Benchmark for LiMgPdSn-type CrFeCoGa

### Net moment
| source | value | notes |
|---|---|---|
| r2SCAN meta-GGA | 0.5 μB/atom | calculated |
| DFT-LDA | 0.505 μB/atom | calculated |
| DFT (PBEsol) | 0.503 μB/atom | calculated |
| lab | 0.5175 μB | saturation moment per atom, cubic quaternary Heusler, LiMgPdSn type, 8 K, magnetisation isotherm |